Bi3O4Br (P4/mmm) by DFT (PBEsol) -> computed widest gap near the Fermi level 0.746 eV, computed gap between filled and empty levels 0.746 eV
monoclinic BaCO$_{3}$, neutral interstitial copper atom, 40-site supercell by HSE06 hybrid DFT -> computed widest gap near the Fermi level 2.594 eV, computed gap between filled and empty levels 1.505 eV, net spin moment of the cell 1 μB, largest spin moment on one atom 0.308 μB
Ba4Ta2O9 (P63/m), Ir substituting for Ta, 1 in 4 by HSE06 hybrid DFT -> computed widest gap near the Fermi level 2.331 eV, computed gap between filled and empty levels 1.459 eV, net spin moment of the cell 2 μB, largest spin moment on one atom 1.200 μB
okayamalite (Ca$_{2}$B$_{2}$SiO$_{7}$), substitutional yttrium impurity at the calcium site, 1 out of 8 by HSE06 hybrid DFT -> computed widest gap near the Fermi level 6.267 eV, computed gap between filled and empty levels 0.962 eV, net spin moment of the cell 1 μB, largest spin moment on one atom 0.267 μB
LaK$_{2}$O$_{6}$I (Fm$\bar{3}$m), neutral missing oxygen atom, 40-site supercell by r2SCAN+rVV10 -> computed widest gap near the Fermi level 2.122 eV, computed gap between filled and empty levels 2.122 eV
lithium tantalum oxide (Li$_{3}$TaO$_{4}$) (P2/c), neutral missing lithium atom (site 1 of 6), 48-site supercell by HSE06 hybrid DFT -> computed widest gap near the Fermi level 3.954 eV, computed gap between filled and empty levels 1.700 eV, net spin moment of the cell 1 μB, largest spin moment on one atom 0.599 μB [measured: undoped Li3TaO4 (alloy, Fm-3m): band gap = 4.65 eV]
H$_{3}$GaNF$_{3}$ (C2) by CAM-B3LYP -> computed widest gap near the Fermi level 10.73 eV, computed gap between filled and empty levels 10.73 eV
delta-AlLiO$_{2}$, substitutional cadmium impurity at the aluminum site, 1 out of 10 by HSE06 hybrid DFT -> computed widest gap near the Fermi level 5.798 eV, computed gap between filled and empty levels 1.102 eV, net spin moment of the cell 1 μB, largest spin moment on one atom 0.252 μB
SiO$_{2}$ (P2$_{1}$2$_{1}$2$_{1}$), substitutional tin impurity at the silicon site (site 1 of 2), dopant: Sn, 6.25% by HSEsol (remark: doubtful: the cell isn't fully relaxed) -> computed widest gap near the Fermi level 6.310 eV, computed gap between filled and empty levels 6.310 eV [measured: undoped SiO2 (quartz, P3121): band gap = 9.0 eV (approximate)]
Pb$_{8}$S$_{3}$SeTe$_{4}$ (R$\bar{3}$m) by HSEsol -> computed widest gap near the Fermi level 0.776 eV, computed gap between filled and empty levels 0.776 eV
Mg2NiO4 (Imma), Pt substituting for Ni, 1 in 4 by DD-r2SCANH -> computed widest gap near the Fermi level 1.864 eV, computed gap between filled and empty levels 1.864 eV
Rb2KTlBr4 (P2/m), Te substituting for Br (next to 2 K, 3 Rb and 1 Tl), 1 in 16 by HSE06 hybrid DFT -> computed widest gap near the Fermi level 2.511 eV, computed gap between filled and empty levels 1.218 eV, net spin moment of the cell 1 μB, largest spin moment on one atom 0.487 μB
chalcopyrite SnCdP$_{2}$, substitutional sodium impurity at the cadmium site, 1 out of 10 by HSE06 hybrid DFT -> computed widest gap near the Fermi level 1.183 eV, computed gap between filled and empty levels 0.000 eV [measured: undoped SnCdP2 (chalcopyrite, I-42d): band gap = 1.17 eV]
CuSO$_{3}$ (C2/m), substitutional selenium impurity at the oxygen site (2-fold site), 1 out of 18 by TM -> computed widest gap near the Fermi level 2.202 eV, computed gap between filled and empty levels 0.478 eV
cesium actinium sulfide (CsAcS$_{2}$) (R$\bar{3}$m), substitutional phosphorus impurity at the sulfur site, 1 out of 14 by DFT (PBEsol) -> computed widest gap near the Fermi level 1.591 eV, computed gap between filled and empty levels 0.059 eV
Cu$_{2}$GeS$_{3}$ (Fdd2) by r2SCAN meta-GGA -> computed widest gap near the Fermi level 0.275 eV, computed gap between filled and empty levels 0.275 eV [measured: Cu2GeS3 (Cc): band gap = 1.59 eV (exciton photoluminescence)]